DFT results

Compound  Space group  Case  Theory  Remark  Result  measured
lithium niobate  R3m  -  MN15  -  calculated minimum direct energy gap 7.112 eV  LiNbO3 (R3c): smallest direct gap = 4.12 eV (optical absorption)
C4H4I2  P-1  -  GW (G0W0@r2SCAN)  -  calculated minimum direct energy gap 5.112 eV  -
GaAlPSb  P-4m2  -  HSE  -  calculated minimum direct energy gap 1.034 eV  -
Li2TlAsS4  I-42m  under biaxial strain of +1.5% in the (100) plane  r²SCAN  -  calculated minimum direct energy gap 1.868 eV  -
SnC2N2Se2  P-1  at 1 gigapascals  MS1  -  calculated minimum direct energy gap 2.350 eV  -
C10F8  P2_1/c  at 0.5 gigapascals  HSE06+D3  -  calculated minimum direct energy gap 4.049 eV  -
BaMgYTaO6  F-43m  -  optB86b-vdW  -  calculated minimum direct energy gap 3.068 eV  -
wolframite-type magnesium tungstate  P2/c  under biaxial strain of +0.5% in the (001) plane  GW (G0W0@r2SCAN)  -  calculated minimum direct energy gap 5.440 eV  unstrained MgWO4 (P2/c): band gap = 4.95 eV (77 K, excitation threshold of thermally stimulated luminescence)
indium aluminum nitride (In4AlN5)  Cm  under biaxial strain of -0.5% in the (001) plane  GGA-PBEsol  doubtful: the gap is so narrow that the bands may be crossed or inverted  calculated minimum direct energy gap 0.103 eV  -
LiNbCoAl  F-43m  -  r²SCAN  -  calculated minimum direct energy gap 1.214 eV  -
magnesium lead zinc sulfide (Mg2Pb2Zn3S7)  Cm  -  AM05  -  calculated minimum direct energy gap 1.781 eV  -
zinc hexafluorotitanate  R-3  -  r²SCAN  -  calculated minimum direct energy gap 4.592 eV  -
lutetium indium aluminum oxide (LuInAl2O6)  P4/mmm  -  HSE  -  calculated minimum direct energy gap 1.116 eV  -
InGaAl10N10As2  P1  -  HSE  doubtful  calculated minimum direct energy gap 0.361 eV  -
Bi2In2Se3Te3  R3m  -  GGA-PBEsol  -  calculated minimum direct energy gap 0.678 eV  -
HgZn3S2Se2  R3m  +2% (0001) biaxial strain, out-of-plane dimension fixed  HSE  -  calculated minimum direct energy gap 1.123 eV; ΔE vs. the undeformed cell 7.226 meV/atom; mean in-plane stress σ_∥ (positive = tensile) 2.601 GPa  -
α-yttrium disilicate  -  -1% uniaxial deformation along [001]  B3PW91  -  calculated minimum direct energy gap 6.987 eV  -
PbGe2SeTe2  I4/mmm  -  GGA-PBEsol  -  calculated minimum direct energy gap 0.314 eV  -
Y2InGaAl3Sb7  Cm  -  r²SCAN  doubtful: the gap is so narrow that the bands may be crossed or inverted  calculated minimum direct energy gap 0.316 eV  -
La3Au3Bi2AsH3  R3  -  r²SCAN  -  calculated minimum direct energy gap 0.748 eV  -
rubidium lutetium sulfide (RbLuS2)  P6_3/mmc  -  GGA-PBEsol  -  calculated minimum direct energy gap 2.921 eV  -
copper gallium scandium oxide (Cu2GaScO4)  P-3m1  cell parameters taken from Cu2GaAlO4  GW (G0W0@PBE)  -  calculated minimum direct energy gap 3.176 eV  -
CTe2  Pbcn  -  LDA  -  calculated minimum direct energy gap 1.014 eV  -
Nb2Br7Cl  Cm  -  HSE  -  calculated minimum direct energy gap 1.833 eV  -
SrAgTeI  P4/nmm  -  r2SCAN0  -  calculated minimum direct energy gap 2.023 eV  -
nitrogen  C2/c  at 4 gigapascals  rev-vdW-DF2  -  calculated minimum direct energy gap 6.606 eV  N2 (Pa-3): optical gap = 8.5 eV (film, 6 K, VUV absorption)
lanthanum lutetium oxide  P3m1  under biaxial strain of -0.8% in the (11-20) plane  HSE06@PBE  -  calculated minimum direct energy gap 6.138 eV  LaLuO3 (Pnma): optical gap = 5.6 eV (at an unstated temperature, on a single crystal)
imiterite (Ag2HgS2)  P2_1/c  -  r2SCANh  -  calculated minimum direct energy gap 1.478 eV  -
sodium antimonide (NaSb)  P2_1/c  -  GGA-PBEsol  -  calculated minimum direct energy gap 0.594 eV  band gap = 0.8 eV (monoclinic, approximate)
Mg2ZrSiO6  R3  -  RS-DDH  -  calculated minimum direct energy gap 7.303 eV  -
CdZn2STe2  C222  under biaxial strain of +2% in the (001) plane  HSE12  -  calculated minimum direct energy gap 1.117 eV  -
C2H6IAs  Pbca  -  DD-PBE0+SOC  -  calculated minimum direct energy gap 5.016 eV  -